Computed values

Formula  Space group  Theory  ΔEf [eV per atom]  measured
LuNaS₂  R-3m  optB86b-vdW  -1.93  -
UO₂  Fm-3m  r2SCAN+rVV10  -3.69  formation enthalpy -3.9 eV/atom (298 K)
PtPr  Pnma  AM05  -1.03  PtPr (Cmcm): formation enthalpy -206.9 kJ/mol (298 K, high temperature calorimetry)
CsSnI3  Pnma  RPBE  -0.96  -
KYTe₂O₆  Pnma  B3LYP  -2.01  -
α-Fe₂SiO₄  -  r2SCANh  -2.18  formation enthalpy -1479.4 kJ/mol (fayalite, 298 K, assessed for consistency with phase equilibria)
scheelite-type MoSrO₄  I4₁/a  PET-OMATPES (a learned potential that was trained on r2SCAN), at its own relaxed structure and not DFT's  -2.76  formation enthalpy -370 kcal/mol, or -2.67 eV/atom (298 K)
delta-SnAu  P6₃/mmc  LAK  0.01  formation enthalpy -30.45 kJ/mol (Δ, 273 K)
orthorhombic SiS₂  -  PET-OMat (a learned potential that was trained on PBE), at its own relaxed structure and not DFT's  -0.68  formation enthalpy -250.6 kJ/mol (298 K)
AgYbGe  P-62m  RPBE  -0.46  -
Na₂SO₃  P-3  PET-OMat (a learned potential that was trained on PBE), at its own relaxed structure and not DFT's  -1.68  formation enthalpy -260.6 kcal/mol (hexagonal)
Na₂Zn₃Se₄O₁₂  C2/c  PBEsol  -1.24  -
ThO₂  Fm-3m  r2SCAN0  -4.29  formation enthalpy -293 kcal/mol (fluorite, 298 K)
YbNaP₂S₆  P-1  r2SCAN+D3  -1.00  -
A15 AuZr₃  -  RPBE  -0.34  -
β-AgI  -  vdW-DF-cx  -0.14  formation enthalpy -61.8 kJ/mol (iodargyrite, 298 K)
farringtonite Mg₃P₂O₈  -  MS2  -2.71  formation enthalpy -3780.7 kJ/mol (farringtonite, 298 K)
hexagonal Mn5Si3  P63/mcm  vdW-DF-cx  -0.38  formation enthalpy -48 kcal/mol (D88, 298 K)
Au₂Y  I4/mmm  optB86b-vdW  -0.91  formation enthalpy -253.8 kJ/mol (high-temperature direct synthesis calorimetry)
Ni₁₂LaB₆  Cmc2₁  HSE06  -0.34  -
B₆P  R-3m  BEEF-vdW  -0.30  formation enthalpy -129.7 kJ/mol (298 K, from white phosphorus; uncertainty up to 25 kcal/mol; assumed Debye temperature used, vapour equilibrium)
B2 AgMg  -  HSE06  -0.23  formation enthalpy -37 kJ/mol, or -0.19 eV/atom
Hg₃AsS₄Br  P6₃mc  r2SCAN+rVV10, corrected for spin-orbit coupling  -0.29  -
Hg₂SO₄  P2/c  MACE-MPA-0 (a learned potential that was trained on PBE), at its own relaxed structure and not DFT's  -0.89  formation enthalpy -741.99 kJ/mol (298 K)
Ba2CuTeO6  C2/m  revTPSS  -1.85  -
diopside (MgCaSi₂O₆)  C2/c  r2SCAN+D4  -3.24  formation enthalpy -3210.8 kJ/mol (diopside, 298.15 K)
In₃Ru  P4₂/mnm  revPBE  -0.14  -
Sn₂Ir  Fm-3m  PET-MAD (a learned potential that was trained on r2SCAN), at its own relaxed structure and not DFT's  -0.29  -
La5Ge3  P63/mcm  rev-vdW-DF2  -0.71  -
AlAgTe₂  I-42d  r2SCAN+D3  -0.40  -
tetragonal AuCsI₃ perovskite  I4/mmm  B3LYP  -0.85  -
α-Ta₂SrO₆  -  B3LYP  -3.33  -